DFT results

With r2SCAN meta-GGA, we obtain for KBS2O8 (I-4, no. 82) a formation energy of -1.74 eV/atom.

Calculations on LiTaF6 (R-3, no. 148) with r2SCAN meta-GGA yield a formation energy of -3.49 eV/atom.

With r2SCAN meta-GGA, we obtain for Mg3CrN4 (Pnma) a formation energy of -0.85 eV/atom.

With PBE+U, we obtain for Mn5Nb2O12 (R-3, no. 148) a formation energy of -2.34 eV/atom.

Calculations on MnFe2P6 (Pnnm, no. 58) with DFT (PBE) yield a formation energy of -0.53 eV/atom.

Calculations on WCr2Si6 (I4/mmm, no. 139) with r2SCAN meta-GGA yield a formation energy of -0.26 eV/atom.

With rev-vdW-DF2, we obtain for BiInS3 (Pnma, no. 62) a formation energy of -0.52 eV/atom.

With DFT (PBEsol), we obtain for Mg2CrH8 (I-42m) a formation energy of -0.20 eV/atom.

Calculations on AgIn (Pmma, no. 51) with r2SCAN meta-GGA yield a formation energy of 0.00 eV/atom.

Calculations on LiNbO3 (P-3, no. 147) with HSE06 hybrid DFT yield a formation energy of -2.55 eV/atom. Measurements on LiNbO3 (rhombohedral, R3c) find a formation enthalpy of -1342 kJ/mol (powder, 298 K, oxide melt solution calorimetry with thermochemical cycle).

Calculations on Cs2CoMn2Se4 (C222, no. 21) with DFT (PBE) yield a formation energy of -0.71 eV/atom.

Calculations on CrPSe (P213) with DFT (PBE) yield a formation energy of -0.34 eV/atom.